First-principles data

YCuTe2 (No. 156); HSE06 hybrid DFT; calculated lowest direct bandgap 2.11 eV; calculated electronic band gap Eg with SOC included 0.93 eV [experimental value: YCuTe2 (low-temperature trigonal, P-3m1): band gap 0.6 eV (ceramic)]
KAs (No. 19); HSE06 hybrid DFT; calculated energy gap 1.34 eV
MgZnSn2As4 (No. 82); the study of doping limits (r²SCAN, against HSE06's band edges); E_pin(p-type) − E_VBM 0.27 eV; n-type doping limit below the conduction band minimum -0.39 eV; max(n-type doping limit below CBM, p-type doping limit above VBM) 0.27 eV
CaNiGe2O6 (C2/c); HSE06 hybrid DFT; volume per atom 11.9 Å3/atom
cubic BaSnO3; evGW0; calculated energy gap 3.29 eV [experimental value: band gap 3.0 eV (perovskite, approximate)]
FeCoSi (P-3m1), neutral Fe vacancy; r2SCAN meta-GGA; change in total cell magnetization due to one vacancy -1.99 Bohr magnetons
Sr32TaV7N32 (P1); r2SCAN meta-GGA; volume per atom 18.8 Å3/atom
(001) CsZn4As3 surface (No. 123); the study of adsorption in HSE06+D4 (starting from r²SCAN's structures) (remark: at this coverage); HSE06+D4 adsorption energy of hydrogen 1.59 eV; difference in adsorption energies (H minus CO) at the HSE06-D4 level 1.82 eV